Simulation summary

When Zr3GeC (space group Cmcm) is calculated with r²SCAN, the volume is 18 Å³/atom.

When Sc$_2$O$_2$S (space group P-3m1) is calculated with r²SCAN, the volume is 14 Å³/atom. As measured, Sc2O2S (P63/mmc) has a volume of 13.43 Å³/atom (diffraction).

We ran r²SCANh on MgGeTe$_2$ (space group P3m1) and found that its volume is 31 Å³/atom.

When FeCoBe$_6$ (space group Fm-3m) is calculated with r²SCAN, the volume is 9 Å³/atom.

We ran HSE06+D3 on GeTe2S8O18F6 (space group P-1) and found that its volume is 16 Å³/atom.

We ran r²SCAN on Te$_5$Se (space group P2/c) and found that its volume is 38 Å³/atom.

When Ag$_2$WO$_4$ (space group Pnnm) is calculated with HSE06, the volume is 14 Å³/atom.

When Rb$_3$NaBaW$_3$O$_{12}$ (space group Ia-3) is calculated with r²SCAN, the volume is 19 Å³/atom.

We ran PBEsol on Ti$_3$Pd$_2$InO (space group Fd-3m) and found that its volume is 14 Å³/atom.

When HgBr2 (space group P-3m1) is calculated with r²SCAN+rVV10, the volume is 29 Å³/atom. Experiment gives HgBr2 (Cmc21) a volume of 32.73 Å³/atom (diffraction).

When Co$_7$Ni$_8$Ga (space group Cmmm) is calculated with r²SCAN, the volume is 11 Å³/atom.

When (O$_2$)NbF$_6$ (space group Immm) is calculated with r²SCAN+rVV10, the volume is 15 Å³/atom.

When LiI$_2$ (space group Cm) is calculated with r²SCAN+D4, the volume is 33 Å³/atom.

When AlCl3 (space group Fddd) is calculated with r²SCAN, the volume is 22 Å³/atom. Measurements on AlCl3 (C2/m) find a volume of 22.09 Å³/atom (diffraction).

We ran r²SCAN on GeSiBr (space group P6$_3$/mmc) and found that its volume is 26 Å³/atom.

We ran r²SCAN on LaB$_3$O$_6$ (space group C2) and found that its volume is 10 Å³/atom. Experiment gives LaB3O6 (C2/c) a volume of 10.60 Å³/atom (diffraction).

When Sc$_6$C$_2$O$_2$N (space group P-3m1) is calculated with r²SCAN, the volume is 13 Å³/atom.

We ran r²SCAN on ZnSbAs (space group P41212) and found that its volume is 27 Å³/atom.

When Na$_2$AgAuS$_2$ (space group C2/m) is calculated with r²SCANh, the volume is 28 Å³/atom.

When Hg$_2$GeSe$_4$ (space group I-42m) is calculated with r²SCAN+rVV10, the volume is 28 Å³/atom. As measured, Hg2GeSe4 (I-4) has a volume of 25.93 Å³/atom (diffraction).

When ZnAsP (space group Pna2$_1$) is calculated with r²SCANh, the volume is 22 Å³/atom.

We ran HSEsol on trirutile Ta$_2$VO$_6$ and found that its volume is 11 Å³/atom. Measurements on it find a volume of 11.05 Å³/atom (diffraction).

We ran r²SCAN on AlS (space group P2/m) and found that its volume is 23 Å³/atom.

We ran r²SCAN+rVV10 on ZnGeSe$_3$ (space group C222$_1$) and found that its volume is 25 Å³/atom.